DFT results

We ran DFT (LDA) on GeSi5 in P3m1 and found that its volume is 20.1 Å³ per atom.
We ran CHGNet 0.3.0 (machine-learned potential) on Zn2As2O7 in C2/m (-1% uniaxial strain along [010]) and found that its volume is 12.4 Å³ per atom. In experiments on unstrained Zn2As2O7 (C2/c), the volume is 12.13 Å³/atom (240 K, diffraction).
We ran EAM (force field) on gamma-TiCu in P4/nmm and found that its volume is 14.8 Å³ per atom. When it is measured, the volume is 14.22 Å³/atom (diffraction).
We ran GFN1-xTB (tight binding) on hexagonal-diamond Ge in P6_3/mmc and found that its volume is 24.4 Å³ per atom. Measurements on Ge (Fd-3m) find a volume of 22.63 Å³/atom (diffraction).
When ordered HfS0.5Se1.5 in P3m1 is calculated with r²SCAN+rVV10, the volume is 24.4 Å³ per atom.
We ran DFT (LDA) on Cd2AsH in R3m (at 2 GPa) and found that its volume is 19.0 Å³ per atom.
We ran DFT-PBE on anatase TiO2 (at 2 GPa) and found that its volume is 11.6 Å³ per atom. As measured, TiO2 (I41/amd) at ambient pressure has a volume of 11.17 Å³/atom (diffraction).
We ran PET-OMat-S (machine-learned potential) on Cd2NbC2 in Imm2 and found that its volume is 19.0 Å³ per atom.
When Sn in Fm-3m is calculated with DFT-r2SCAN, the volume is 27.4 Å³ per atom. Experimentally, Sn (I41/amd) has a volume of 27.06 Å³/atom (298 K, diffraction).
When fcc Ta is calculated with DFT-r2SCAN, the volume is 18.7 Å³ per atom. In the lab, Ta (P-421m) shows a volume of 18.41 Å³/atom (diffraction).
When hcp Al in P6_3/mmc is calculated with DFT-r2SCAN, the volume is 16.0 Å³ per atom. Measurements on Al (Fm-3m) find a volume of 16.60 Å³/atom (diffraction).
When Ti2W3Cu in C2 (at 6 GPa) is calculated with PET-OMAD-S (machine-learned potential), the volume is 14.8 Å³ per atom.
We ran rev-vdW-DF2 on PbSi3C2Ge2 in R3m and found that its volume is 16.6 Å³ per atom.
When Sr2TiHfO6 in Amm2 (+1% biaxial strain in the (001) plane) is calculated with PET-OMAD-S+D3(BJ) (machine-learned potential), the volume is 12.8 Å³ per atom.
When Sn5MgO6 in P4mm is calculated with DFT (LDA), the volume is 16.9 Å³ per atom.
We ran PET-OMat-S (machine-learned potential) on K5SnAs3 in P2_1/c and found that its volume is 33.8 Å³ per atom. In experiments on K5SnAs3 (P21/c), the volume is 32.29 Å³/atom (293 K, diffraction).